Computed values

With MACE-MPA-0+D3(BJ) (machine-learned potential), we obtain for ordered Zn$_{0.75}$Cd$_{0.25}$Se (I$\bar{4}$2m) a G$_{VRH}$ of 13.72 GPa and a VRH-averaged elastic modulus E of 34.98 GPa.
With PET-OMat-S (machine-learned potential), we obtain for Ag$_2$Cu$_3$Al$_5$ (C2/m) a G$_{VRH}$ of 39.04 GPa, a VRH-averaged elastic modulus E of 103.1 GPa, a ν$_H$ of 0.320, an aggregate compressional wave velocity V$_P$ of 5.045 km s⁻¹, a transverse elastic wave velocity in the polycrystal of 2.595 km s⁻¹ and a Debye temperature from elastic wave velocities of 347.0 K.
Calculations on CeCoSn (P4/nmm) with PET-OMat-S (machine-learned potential) yield a G$_{VRH}$ of 24.46 GPa, a VRH-averaged elastic modulus E of 65.77 GPa, a stiffness matrix element C11 of 128.0 GPa, a stiffness matrix element C12 of 67.69 GPa, a stiffness matrix element C13 of 28.87 GPa and a stiffness matrix element C33 of 132.3 GPa.
With PBE+D3(BJ), we obtain for Hf$_2$ZrS$_4$Te$_2$ (C2/m) a G$_{VRH}$ of 22.49 GPa, a VRH-averaged elastic modulus E of 54.49 GPa, a max. Γ phonon freq. (computed cell) of 310.6 1/cm, a ν$_H$ of 0.211, an aggregate compressional wave velocity V$_P$ of 3.163 km s⁻¹ and a transverse elastic wave velocity in the polycrystal of 1.913 km s⁻¹.
Calculations on ordered In$_{0.5}$Ga$_{0.5}$S (R3m) with PBE+D3(BJ) yield a G$_{VRH}$ of 19.97 GPa, a VRH-averaged elastic modulus E of 49.54 GPa, a stiffness matrix element C11 of 90.02 GPa and a stiffness matrix element C12 of 26.19 GPa.
With PET-MAD-S 1.6 (machine-learned potential), we obtain for Cu2InGaSe4 (I-42m) a G$_{VRH}$ of 24.37 GPa, a VRH-averaged elastic modulus E of 64.59 GPa, an energy relative to the composition-weighted average of CuInSe$_2$ and CuGaSe$_2$ in their P$\bar{4}$m2 forms of -3.149 meV atom⁻¹, a ν$_H$ of 0.326, an aggregate compressional wave velocity V$_P$ of 4.092 km s⁻¹ and a transverse elastic wave velocity in the polycrystal of 2.081 km s⁻¹.
Calculations on AlNi (P4/mmm) with MACE-MPA-0 (machine-learned potential) yield a G$_{VRH}$ of 70.02 GPa, a VRH-averaged elastic modulus E of 184.8 GPa, a ν$_H$ of 0.320, an aggregate compressional wave velocity V$_P$ of 6.678 km s⁻¹, a transverse elastic wave velocity in the polycrystal of 3.437 km s⁻¹ and a Debye temperature from elastic wave velocities of 500.5 K. Experimentally, AlNi (B2, Pm-3m) has a shear modulus of 71.5 GPa (298 K). Experimentally, AlNi (Pm-3m) has a Young's modulus of 195 GPa (single crystal, scanning acoustic microscopy and depth-sensing indentation) and a Poisson's ratio of 0.307.
Calculations on W$_2$CoIr$_3$ (R$\bar{3}$m) with PET-OMat-S (machine-learned potential) (remark: not the ground state) yield a G$_{VRH}$ of 162.9 GPa, a VRH-averaged elastic modulus E of 412.5 GPa, a max. Γ phonon freq. (computed cell) of 363.9 1/cm, a ν$_H$ of 0.266, an aggregate compressional wave velocity V$_P$ of 5.208 km s⁻¹ and a transverse elastic wave velocity in the polycrystal of 2.941 km s⁻¹.
Calculations on MgSn2Br6 (P-31m) with PET-OMAD-S (machine-learned potential) yield a G$_{VRH}$ of 11.01 GPa, a VRH-averaged elastic modulus E of 29.65 GPa, a stiffness matrix element C11 of 43.09 GPa, a stiffness matrix element C12 of 24.83 GPa, a stiffness matrix element C13 of 27.78 GPa and a stiffness matrix element C33 of 42.76 GPa.
With DFT-LDA, we obtain for Pb$_2$Sn$_4$S$_3$Se$_3$ (Pm) a G$_{VRH}$ of 22.36 GPa, a VRH-averaged elastic modulus E of 58.83 GPa and a ν$_H$ of 0.315.
With PET-OMAD-S (machine-learned potential), we obtain for HfZr$_3$CN$_3$ (Amm2) a G$_{VRH}$ of 145.2 GPa, a VRH-averaged elastic modulus E of 361.2 GPa, a max. Γ phonon freq. (computed cell) of 618.3 1/cm and an energy relative to the composition-weighted average of Hf$_4$CN$_3$ and Zr$_4$CN$_3$ in their Cmmm forms of -5.560 meV atom⁻¹.
With PBE+D3(BJ), we obtain for ordered TaBr$_{2.5}$Cl$_{1.5}$ (Cm) a G$_{VRH}$ of 8.49 GPa, a VRH-averaged elastic modulus E of 21.72 GPa and a max. Γ phonon freq. (computed cell) of 330.8 1/cm.
With PET-OMat-S (machine-learned potential), we obtain for ZrMoTe8 (P422) a G$_{VRH}$ of 19.04 GPa, a VRH-averaged elastic modulus E of 46.02 GPa, a stiffness matrix element C11 of 69.63 GPa, a stiffness matrix element C12 of 10.15 GPa, a stiffness matrix element C13 of 4.67 GPa and a stiffness matrix element C33 of 60.08 GPa.
With MACE-MPA-0 (machine-learned potential), we obtain for AlInGa2O6 (aluminum indium gallium oxide) (R3) a G$_{VRH}$ of 82.63 GPa, a VRH-averaged elastic modulus E of 215.9 GPa, a stiffness matrix element C11 of 332.0 GPa, a stiffness matrix element C12 of 152.4 GPa, a stiffness matrix element C13 of 108.4 GPa and a stiffness matrix element C33 of 285.4 GPa.
Calculations on NbVO$_5$ (Pmn2$_1$) with PET-MAD-S 1.6+D3(BJ) (machine-learned potential) yield a G$_{VRH}$ of 40.31 GPa, a VRH-averaged elastic modulus E of 108.4 GPa, a ν$_H$ of 0.345, an aggregate compressional wave velocity V$_P$ of 6.464 km s⁻¹, a transverse elastic wave velocity in the polycrystal of 3.146 km s⁻¹ and a Debye temperature from elastic wave velocities of 447.1 K.
With PET-MAD-S 1.6 (machine-learned potential), we obtain for In$_2$Ga$_2$AsPSb$_2$ (Cm) a G$_{VRH}$ of 26.97 GPa, a VRH-averaged elastic modulus E of 69.04 GPa, a max. Γ phonon freq. (computed cell) of 306.4 1/cm, an energy relative to the composition-weighted average of InGaAsSb and InGaPSb in their Cm forms of 9.056 meV atom⁻¹, a ν$_H$ of 0.280 and an empirically estimated Vickers hardness of 4.073 GPa.
With PET-OMat-S (machine-learned potential), we obtain for ScInGa2N4 (Pm) a G$_{VRH}$ of 68.66 GPa, a VRH-averaged elastic modulus E of 177.2 GPa and an energy relative to the composition-weighted average of InGaN$_2$ and ScGaN$_2$ in their Pmn21 forms of 9.065 meV atom⁻¹.
With PET-OMat-S (machine-learned potential), we obtain for Hf$_4$CN$_3$ (C2/m) a G$_{VRH}$ of 151.0 GPa, a VRH-averaged elastic modulus E of 377.0 GPa, a ν$_H$ of 0.248, an aggregate compressional wave velocity V$_P$ of 5.801 km s⁻¹, a transverse elastic wave velocity in the polycrystal of 3.357 km s⁻¹ and a Debye temperature from elastic wave velocities of 486.0 K.
With PET-OMat-S (machine-learned potential), we obtain for Fe$_{12}$SnPbBi$_2$ (P$\bar{6}$m2) a G$_{VRH}$ of 42.19 GPa, a VRH-averaged elastic modulus E of 108.0 GPa, a stiffness matrix element C11 of 116.7 GPa, a stiffness matrix element C12 of 52.58 GPa, a stiffness matrix element C13 of 57.73 GPa and a stiffness matrix element C33 of 183.7 GPa.
With PET-OMat-S (machine-learned potential), we obtain for MgScB$_4$ (Immm) a G$_{VRH}$ of 165.4 GPa, a VRH-averaged elastic modulus E of 371.6 GPa, a max. Γ phonon freq. (computed cell) of 782.0 1/cm, an energy relative to the composition-weighted average of MgB$_2$ and ScB$_2$ in their P6/mmm forms of 9.824 meV atom⁻¹, a ν$_H$ of 0.123 and an aggregate compressional wave velocity V$_P$ of 11.03 km s⁻¹.
With DFT (r2SCAN), we obtain for K$_4$CdP$_2$ (R$\bar{3}$m) a G$_{VRH}$ of 8.68 GPa, a VRH-averaged elastic modulus E of 22.39 GPa, a stiffness matrix element C11 of 31.52 GPa, a stiffness matrix element C12 of 10.71 GPa, a stiffness matrix element C13 of 8.19 GPa and a stiffness matrix element C33 of 43.29 GPa.
Calculations on Ge$_3$Sn$_2$SiN$_8$ (Pm) with DFT (PBE) yield a G$_{VRH}$ of 57.12 GPa, a VRH-averaged elastic modulus E of 147.9 GPa and a max. Γ phonon freq. (computed cell) of 877.2 1/cm.
With PET-OMAD-S (machine-learned potential), we obtain for GaAlSbAs (Pm) a G$_{VRH}$ of 32.55 GPa, a VRH-averaged elastic modulus E of 81.75 GPa, a max. Γ phonon freq. (computed cell) of 340.4 1/cm, an energy relative to the composition-weighted average of GaAlSb$_2$ and GaAlAs$_2$ in their R3m forms of 24.56 meV atom⁻¹, a ν$_H$ of 0.256 and an empirically estimated Vickers hardness of 4.915 GPa.
Calculations on ScYAlN$_3$ (Cc) with DFT (PBE) yield a G$_{VRH}$ of 52.66 GPa, a VRH-averaged elastic modulus E of 140.4 GPa and a max. Γ phonon freq. (computed cell) of 685.5 1/cm.